Computed values

At the GW (G₀W₀@r2SCAN) level, HgZn₆Se₇ (mercury zinc selenide) in R3m shows a calculated Eg^dir of 1.268 eV. According to HSE, Be₂AsN₃ in Cmc2₁ has a calculated Eg^dir of 5.520 eV. According to GGA-PBEsol, PbHg2ZnTe4 in R3m has a calculated Eg^dir of 0.246 eV. At the HSE level, HfSeCl2 in R3m shows a calculated Eg^dir of 2.744 eV and a harmonic mean of the directional hole effective masses of 0.683 m0. At the evGW@r2SCAN level, SiGe₃N₄O₂ in P1 (+1.5% (001) biaxial strain) shows a calculated Eg^dir of 6.047 eV. According to sX-LDA, Cu2B2S3Se in Pc (+3% uniaxial strain along [100]) has a calculated Eg^dir of 2.602 eV and a median optical transition energy E_med of 6.508 eV. At the HSE12 level, CZTSe (Cu₂ZnSnSe₄) in I4̄2m shows a calculated Eg^dir of 0.936 eV. In the lab, Cu2ZnSnSe4 (kesterite, I-4) shows a band gap of 1.0 eV (approximate value). According to EV93, Ga₂In₂SSe₃ in Pm (-3.6% (001) biaxial strain) has a calculated Eg^dir of 1.908 eV. At the GGA-PBEsol level, InSc₃O₆ (indium scandium oxide) in Cm shows a calculated Eg^dir of 3.635 eV. At the HSE06+D3 level, TlGaCl6 in C2 shows a calculated Eg^dir of 3.802 eV and a median optical transition energy E_med of 9.605 eV. According to HSE, BaNiO3 in P63mc has a calculated Eg^dir of 3.179 eV. At the HSE03 level, KMgCl3 in Pm-3m shows a calculated Eg^dir of 5.994 eV. According to HSE06+D3, C6H2Br2N2O in P212121 (at 2 GPa) has a calculated Eg^dir of 2.822 eV. At the PBE0 level, SnPb₇S₆Se₂ in P2/m (-1.5% (100) biaxial strain) shows a calculated Eg^dir of 0.959 eV. At the M06-2X level, ZrSeTe in I212121 (+0.5% uniaxial strain along [010]) shows a calculated Eg^dir of 4.213 eV and a median optical transition energy E_med of 6.884 eV. At the HSE level, orthorhombic zinc silicon nitride shows a calculated Eg^dir of 5.190 eV and a median optical transition energy E_med of 10.65 eV. At the GGA-PBEsol level, lithium iodate (LiIO₃) in P6₃ (-1% [0001] uniaxial strain) shows a calculated Eg^dir of 3.496 eV. According to rVV10, C₆H₂F₄O₂ in P2₁/c (at p = 1 GPa) has a calculated Eg^dir of 2.712 eV. According to HSE, Sr2Ca4SeTe5 in C2/m has a calculated Eg^dir of 3.033 eV and a harmonic mean of the directional hole effective masses of 0.355 m0. At the HSE06+D3(BJ) level, C8H10P2 in P21/c (at 4 GPa) shows a calculated Eg^dir of 3.992 eV. According to r²SCAN, zircon-type scandium vanadate ((001) plane strained biaxially by +3%, remaining dimensions unchanged) has a calculated Eg^dir of 2.986 eV. As measured, unstrained ScVO4 (I41/amd) has an optical gap of 3.49 eV (77 K, lowest band of the luminescence excitation spectrum). At the HSE06+D3(BJ) level, C₂₂H₁₂S₂ in P2₁ (at p = 6 GPa) shows a calculated Eg^dir of 1.717 eV and a harmonic mean of the directional hole effective masses of 1.599 m0. At the B1WC level, BaRhO6Br in P312 (on the lattice of BaRhO6I) shows a calculated Eg^dir of 1.736 eV. At the SCAN0 level, chalcopyrite CuGaS2 in I-42d (-3% uniaxial strain along [110], other dimensions held) shows a calculated Eg^dir of 3.219 eV. In the lab, unstrained CuGaS2 (chalcopyrite, I-42d) shows a band gap of 2.4 eV (direct).